Crystal; Space group; Case; Method; Remark; Result; measured
W3Ru2Si10; C2/m; -; DFT-r2SCAN; -; "crystallographic density Dx 8.633 g/cc; average nearest-neighbour interatomic distance 2.500 angstrom; unit-cell edge length a 19.81 angstrom; unit-cell edge length b 4.537 angstrom; lattice parameter c 4.475 angstrom; β angle of the conventional unit cell 98.30 degrees"; -
CrNbN2; R-3m, No. 166; -; MACE-MPA-0 (machine-learned potential); -; formation energy -0.7 eV atom⁻¹; -
TiCoPd3Si10; R3m; -; PET-OMat-S (machine-learned potential); -; softest optical mode frequency at q = 0 (negative if unstable) 39.04 cm⁻¹; -
bismuth selenide chloride (BiSeCl); Pnma, No. 62; -; DFT-PBE; -; conduction-band effective mass 0.35 m0; -
GeO2; R32; -; DFT-PBE; -; softest optical mode frequency at q = 0 (negative if unstable) -72.18 cm⁻¹; -
KLaTi2O6; P4/mmm, No. 123; -; DFT-r2SCAN; -; "crystallographic density Dx 5.133 g/cc; average nearest-neighbour interatomic distance 2.101 angstrom; unit-cell edge length a 3.906 angstrom; lattice parameter c 7.839 angstrom; ⟨d⟩ from the K site to its 12 NNs 2.841 angstrom"; -
V2TaNbO8; C222, No. 21; -; DFT-PBE; -; formation energy -2.5 eV atom⁻¹; -
ScLa2InO6; R3, No. 146; -; DFT-PBE; -; formation energy -3.0 eV atom⁻¹; -
Ag2Pb3; P-3m1, No. 164; on the lattice of Ag2Sn3; DFT-PBE; -; density of states N(E) averaged over approximately EF ± 0.2 eV 0.422 states/eV per atom; -
ZrCuSi2; P4/nmm; -3% biaxial strain in the (001) plane, other dimensions held; DFT-PBE; -; density of states N(E) averaged over approximately EF ± 0.2 eV 0.361 states/eV per atom; -
zinc-blende aluminium antimonide; -; -; DFT (LDA); without LO-TO splitting; highest optical phonon frequency at Γ 316 cm⁻¹; highest zone-centre phonon 319 cm⁻¹ (infrared reststrahlen reflectivity)
CaSrZr2O6; Cmmm, No. 65; -; SCAN; -; theoretical energy gap 3.8 eV; -
tungsten silicide (WSi2); Fddd, No. 70; -; DFT-PBEsol; -; density of states N(E) averaged over approximately EF ± 0.4 eV 0.325 states/eV per atom; -
MnFePd3Ni3; Amm2, No. 38; +3% biaxial strain in the (001) plane; PET-OMat-S (machine-learned potential); -; mean atomic volume 13 Å^3/atom; -
BaCaTi2O6; Imm2, No. 44; -; DFT-PBEsol; -; conduction-band effective mass 0.89 m0; -
MnFeNi2; C2/m, No. 12; +2% uniaxial strain along [100], other dimensions held; DFT-PBE; not the ground state; "average nearest-neighbour interatomic distance 2.501 angstrom; minimum distance from Mn to its nearest neighbors 2.503 angstrom; longest Mn–X distance (X = first-shell neighbor) 2.567 angstrom"; -